Calculated properties

Ni₃InSnS₂ (R-3m), +1.5% biaxial strain parallel to (0001), zero out-of-plane strain by HISS → theoretical E_gap 0.00 eV
CsCl-type NiHf by LDA → theoretical E_gap 0.00 eV
CaLaIrZn (Amm2) by HSE06 → theoretical E_gap 0.00 eV
SrAuAl₂Ge (I4mm), P = 1.5 GPa by mBEEF → theoretical E_gap 0.00 eV
Ti₂Ta₂Se₇Te (Pm), under biaxial strain of -3% in the (001) plane by LDA → theoretical E_gap 0.00 eV
V₃Mn₂ReCo₃Pt₃ (P-1), under biaxial strain of -0.75% in the (100) plane by r²SCAN (remark: doubtful) → theoretical E_gap 0.00 eV
TeSe₃O (P1), P = 4 GPa by RS-DDH → theoretical E_gap 1.01 eV
Zr₂PdMn₃Al₂ (P3m1), +1.6% biaxial strain parallel to (10-10), zero out-of-plane strain by PBEsol → theoretical E_gap 0.00 eV
USb₂ (P4/nmm), uniaxial [100] strain of +1.5%, laterally clamped by PBEsol → theoretical E_gap 0.00 eV; vs observed: unstrained USb2 (P4/nmm): band gap = 0 eV (a metal, no gap)
AgFeO₂ (P6₃/mmc), parallel spin alignment by r²SCAN → theoretical E_gap 0.00 eV; vs observed: AgFeO2 (3-layer polytype, R-3m): optical gap = 1.82 eV (powder, diffuse reflectance)
MoO2 (R3m) by vdW-DF-cx → theoretical E_gap 0.70 eV
Rh₄Pd₅ (I4/mmm) by r²SCAN → theoretical E_gap 0.00 eV
Ru2Co11NiZn2 (I4/mmm), +2% biaxial strain in the (001) plane, other dimensions held by SOGGA11 → theoretical E_gap 0.00 eV
MgTiAg₄ (Cmmm), uniaxially strained by +0.75% along [100] by HSE12 → theoretical E_gap 0.00 eV
VSeTe (P3m1) by LDA (VWN) → theoretical E_gap 0.00 eV
Nb2V3Mo (R-3m), -2% biaxial strain in the (0001) plane by r2SCAN+SOC → theoretical E_gap 0.00 eV